Simulation summary

Formula & Symmetry & Case & Theory & V/N [A^3/atom] & experiment \\
\hline
Ag5Sn2 & P-1 & +1.6% biaxial strain in the (010) plane & r2SCAN & 19.7 & - \\
HfTe5 & Cmcm & -4.5% uniaxial strain along [100] & SCAN+rVV10 & 32.3 & unstrained HfTe5 (Cmcm): volume = 32.95 Å³/atom (diffraction) \\